Calculated properties

Task: estimate the r2SCAN+rVV10 result for FeNbTe2 [Pmna].
Answer: ρ 7.11 g cm⁻³

Q: What does DFT (r2SCAN) give for Zr$_3$Fe [Pnma]?
A: The cell volume per atom is 20.2 Å^3/atom.
Experiment gives Zr3Fe (Cmcm) a volume of 20.09 Å³/atom (diffraction).

Q: What does DFT (r2SCAN) give for Mn2CoB2 [P4/mbm]?
A: The B$_0$ is 221 GPa.

Q: What does r2SCAN+U give for Ba$_2$PrUO$_6$ [I4/m]?
A: The effective mass of electrons is 2.30 m_e.

Task: estimate the r2SCAN+rVV10 result for BaCaPd [Pmma].
Answer: Ba 5p electron count per atom (filled states) 6.0, centre of gravity of the occupied Ba 5p states with respect to the Fermi energy -14.44 eV, Pd 4d electron count per atom (filled states) 9.7 and centre of gravity of the occupied Pd 4d states with respect to the Fermi energy -2.75 eV

Task: estimate the DFT (r2SCAN) result for Ca$_2$Ir$_2$In$_3$ [C2/m].
Answer: G-modulus 34.6 GPa, modulus of elasticity 90.9 GPa, ν 0.31, ρ 8.62 g cm⁻³, bulk modulus (K) 78.0 GPa and A^U 1.3

Q: What does r2SCAN+rVV10 give for BaEr2Se4 [Pnma]?
A: The Pugh's ratio B/G is 1.84, the longitudinal wave velocity is 3.92 km/s, the transverse sound velocity is 2.20 km/s, the average sound speed v$_{avg}$ is 2.45 km/s, the characteristic Debye temperature Θ is 240 K and the κ$_L$,min is 0.50 W m⁻¹ K⁻¹.

Task: estimate the DFT (r2SCAN) result for SrIrB [Cmce].
Answer: Sr-site V$_{zz}$ -6.44 ×10²¹ V/m², EFG asymmetry parameter η at the Sr site 0.32, Sr NQCC (absolute value) 47.5 MHz, frequency of the uppermost Sr NQR line 7.85 MHz, B-site V$_{zz}$ -1.98 ×10²¹ V/m² and EFG asymmetry parameter η at the B site 0.97